Task: estimate the SevenNet-l3i5 (machine-learned potential) result for rhombohedral MgOSc$_{2}$ (R3m, #160).
Answer: mean atomic volume 17.2 Å³ per atom

Q: What does r2SCAN+D3(BJ) give for trigonal HfS$_{3}$Se$_{7}$Zr$_{4}$ (P3m1, #156)?
A: The computed minimum direct band gap is 1.193 eV.

Task: estimate the HISS result for tetragonal Ca$_{2}$GaLaN (P4/mmm, #123).
Answer: mean atomic volume 24.1 Å³ per atom

Task: estimate the r2SCAN meta-GGA result for rhombohedral AcSe$_{2}$Tl (R-3m, #166).
Answer: lowest optical phonon frequency at Γ (imaginary shown as negative) 36.40 cm⁻¹, mean electronic dielectric constant ε$_{∞}$ 6.444, direction-averaged n(0) 2.538 and extraordinary minus ordinary refractive index 0.003

Q: What does WC+U give for rhombohedral NiO (R-3m, #166) (-0.75% strain applied along the [11-20] axis)?
A: The net spin moment is 0.00 μB per atom.

As measured, CeCuGe (P63/mmc) has a volume of 21.28 Å³/atom (diffraction).
Task: estimate the DFT (PBEsol) result for hexagonal CeCuGe (P6$_{3}$/mmc, #194).
Answer: mean atomic volume 19.6 Å³ per atom

Task: estimate the r2SCAN meta-GGA result for rhombohedral AgIrS$_{2}$ (R3m, #160) (at the lattice parameters of KIrS$_{2}$).
Answer: computed minimum direct band gap 0.559 eV

Q: What does DFT-LDA give for orthorhombic InLi$_{2}$ (Cmcm, #63)?
A: The heat of formation is -0.37 eV per atom.

In experiments on CuInSe2 (I-42d) at ambient pressure, the volume is 24.24 Å³/atom (diffraction).
Q: What does r2SCAN meta-GGA give for chalcopyrite CuInSe$_{2}$ (I-42d, #122) (under 4 GPa)?
A: The mean atomic volume is 23.2 Å³ per atom.

Task: estimate the r2SCAN+rVV10 result for tetragonal Ag$_{2}$CuIn (I4/mmm, #139).
Answer: mean atomic volume 16.6 Å³ per atom

Task: estimate the SevenNet-0 (machine-learned potential) result for rhombohedral AlAuF$_{6}$ (R-3, #148).
Answer: lowest optical phonon frequency at Γ (imaginary shown as negative) -66.01 cm⁻¹

Q: What does r2SCAN meta-GGA give for trigonal Bi$_{2}$LaMgNi$_{2}$ (P-3m1, #164)?
A: The D$_{calc}$ is 8.962 g cm⁻³, the mean NN distance is 2.784 Å, the a is 4.477 Å, the c-axis length is 7.457 Å and the mean Bi-site bond distance (CN = 10) is 2.989 Å.

Q: What does r2SCAN+rVV10 give for SnNi3Ge2 (P6/mmm)?
A: The mean atomic volume is 14.6 Å³ per atom.

Q: What does PBEsol+SOC give for V3GaO8 (Cm)?
A: The net spin moment is 0.17 μB per atom.

Task: estimate the r2SCAN meta-GGA result for hexagonal AlAs$_{3}$GaIn (P6$_{3}$mc, #186).
Answer: D$_{calc}$ 4.898 g cm⁻³, mean NN distance 2.487 Å, a 4.100 Å, c-axis length 20.32 Å and mean As-site bond distance (CN = 4) 2.522 Å

Task: estimate the r2SCAN meta-GGA result for orthorhombic AsN$_{3}$Nb$_{2}$Ta$_{2}$ (Pmm2, #25).
Answer: computed E$_{gap}$ 0.21 eV

Q: What does PET-OMAD-S (machine-learned potential) give for cubic GaMg$_{6}$Zn (Pm-3, #200)?
A: The mean atomic volume is 20.0 Å³ per atom.

Q: What does rMS-RPBEl give for monoclinic LiN$_{3}$ (C2/m, #12)?
A: The computed minimum direct band gap is 4.567 eV.

Experimentally, BMo (I41/amd) has a volume of 10.23 Å³/atom (diffraction).
Task: estimate the OFR2 result for orthorhombic BMo.
Answer: mean atomic volume 10.3 Å³ per atom

Task: estimate the DFT-LDA result for monoclinic ordered Sn$_{0.375}$Si$_{0.125}$Ge$_{0.5}$ (Cm, #8) (under 0.5 GPa).
Answer: computed E$_{gap}$ 0.00 eV

Q: What does r2SCAN meta-GGA give for PdIn2 (Fm-3m)?
A: The mean atomic volume is 21.9 Å³ per atom.

Q: What does HISS give for rhombohedral CInSc$_{2}$ (R-3m, #166)?
A: The computed E$_{gap}$ is 0.00 eV.

Task: estimate the HISS result for cubic FeMnSnV (F-43m, #216).
Answer: modulus of rigidity (Hill average) 155.8 GPa, Hill-averaged Young's modulus 384.5 GPa, single-crystal elastic constant C11 439.3 GPa, single-crystal elastic constant C12 141.5 GPa, single-crystal elastic constant C44 160.6 GPa and Poisson's ratio (Hill) 0.234

Q: What does DFT-LDA give for hexagonal Al$_{2}$InP$_{3}$ (P6$_{3}$22, #182) ((10-10) biaxial strain, ε = -3.6%)?
A: The mean atomic volume is 16.7 Å³ per atom.